DFT results

tetragonal ordered Hf$_{0.5}$Ti$_{0.5}$Ru (space group P4/mmm) / mBEEF / atomic volume 15.4 Å³ per atom
rhombohedral EuOH (space group R$\bar{3}$m), -4.5% equibiaxial strain in (0001), other strain components zero / DFT (r2SCAN) / lowest zone-center optical phonon frequency (negative if imaginary) 103.3 cm⁻¹
tetragonal AgCuTl$_{2}$Se$_{4}$ (space group I$\bar{4}$2m) / PET-OMat-S (machine-learned potential) / atomic volume 28.3 Å³ per atom
cubic ZnPd$_{2}$In (space group Fm$\bar{3}$m) / DFT (r2SCAN) / near-Fermi-level density of states (DOS, window half-width ≈ 0.2 eV) 0.346 states/eV per atom / ⟨v$_{F}$⟩ 10.35 10⁵ m/s
CaMn2NAs (space group Cmcm) / SevenNet-l3i5 (machine-learned potential) / formation enthalpy -0.62 eV/atom
monoclinic Ba$_{4}$SiGeS$_{4}$Se$_{4}$ (space group Pm), -1.5% strain applied along the [010] axis / DFT (PBEsol) / calculated minimum direct band gap 1.959 eV
orthorhombic germanium(IV) oxide (GeO$_{2}$) (space group Pna2$_{1}$) / DFT (r2SCAN) / incompressibility 22 GPa; vs experiment: GeO2 (argutite, P42/mnm): bulk modulus 258 GPa (isothermal)
hexagonal CsVI$_{3}$ (space group P6$_{3}$/mmc) / MACE-MPA-0 (machine-learned potential) (remark: not the ground state; without LO-TO splitting) / highest Γ-point phonon frequency 213 cm⁻¹
tetragonal TaSiP (space group P4/nmm) / PET-MAD-S 1.6 (machine-learned potential) / atomic volume 15.0 Å³ per atom
monoclinic MgZnPbSnSe$_{4}$ (space group P2/m), lattice parameters set to MgZnPbSnS$_{4}$ values / BEEF-vdW / near-Fermi-level density of states (DOS, window half-width ≈ 0.2 eV) 0.061 states/eV per atom
orthorhombic ScLuTe$_{3}$ (space group Cmc2$_{1}$) / r²SCAN+D3(BJ) / atomic volume 31.9 Å³ per atom
tetragonal ordered Sn$_{0.25}$Si$_{0.75}$ (space group P$\bar{4}$m2), -1.5% strain applied along the [100] axis / hybrid DFT (HSE06) / calculated minimum direct band gap 0.898 eV
trigonal TaNbCSe$_{2}$ (space group P3m1) / DFT (LDA) / formation enthalpy -0.88 eV/atom
tetragonal WCuAl$_{2}$ (space group P4/mmm) / HSEsol / calculated E$_{g}$ 0.00 eV
tetragonal TiPd$_{2}$Zn (space group I4/mmm) / hybrid DFT (HSE06) / near-Fermi-level density of states (DOS, window half-width ≈ 0.4 eV) 0.408 states/eV per atom
trigonal Ge$_{2}$Sn$_{4}$Se$_{5}$Te (space group P3m1), -1.5% equibiaxial strain in (11$\bar{2}$0), other strain components zero / DFT (r2SCAN) (remark: without LO-TO splitting) / highest Γ-point phonon frequency 183 cm⁻¹
orthorhombic Ba$_{2}$Mg$_{2}$Se$_{3}$S (space group Pmm2) / DFT (PBEsol) / incompressibility 47 GPa
rhombohedral silicon monophosphide (SiP) (space group R$\bar{3}$m) / HSE06+D3(BJ) / calculated minimum direct band gap 2.621 eV; vs experiment: SiP (Cmc21): band gap 1.71 eV
tetragonal YAu$_{5}$ (space group P4/mmm) / DFT (r2SCAN) / electrical resistivity at 300 K 15.4 micro-ohm cm
monoclinic Mg$_{2}$ZrSO$_{3}$ (space group Cm) / DFT (PBEsol) / calculated E$_{g}$ 1.73 eV
monoclinic Pt$_{4}$Au (space group C2/m) / EAM (force field) / ω$_{max}$(Γ) of the simulation cell 157.0 cm⁻¹
orthorhombic K$_{2}$NaLiSSe (space group Pmm2) / WC / conduction-band effective mass 0.28 m_e
tetragonal BaBe$_{2}$Sb$_{2}$ (space group I4/mmm) / MACE-MPA-0 (machine-learned potential) / lowest zone-center optical phonon frequency (negative if imaginary) 43.14 cm⁻¹
tetragonal CsRb$_{2}$TaSe$_{4}$ (space group I$\bar{4}$2m) / r²SCANh / calculated minimum direct band gap 3.003 eV
orthorhombic VCr$_{3}$B$_{2}$ (space group Fmm2) / DFT (r2SCAN) / atomic volume 9.5 Å³ per atom
trigonal Ca$_{2}$MnO$_{3}$ (space group P$\bar{3}$m1) / DFT (LDA) / conduction-band effective mass 0.73 m_e
orthorhombic Ba$_{2}$Y$_{2}$AgAuSe$_{2}$Te$_{4}$ (space group Amm2) / r²SCAN+D3(BJ)-ATM / one-third of the trace of the high-frequency dielectric tensor 7.884 / isotropically averaged refractive index n(λ → ∞) 2.808
orthorhombic ordered CsCl$_{0.2}$I$_{0.8}$ (space group Immm) / DFT (r2SCAN) / formation enthalpy -1.96 eV/atom
trigonal Sn$_{4}$Ge$_{7}$Si (space group P3m1), -2% equibiaxial strain in (0001) / MS2 / near-Fermi-level density of states (DOS, window half-width ≈ 0.4 eV) 0.173 states/eV per atom
monoclinic Na$_{3}$GaP$_{2}$O$_{8}$ (space group C2/m) / SevenNet-0+D3(BJ) (machine-learned potential) / lowest zone-center optical phonon frequency (negative if imaginary) 63.12 cm⁻¹
rhombohedral BaIrH$_{6}$ (space group R$\bar{3}$m) / DFT (PBEsol) / formation enthalpy -0.16 eV/atom
Na2LiTaS4 (space group P-42m) / DFT (PBEsol) / ε$_{s}$ 3.5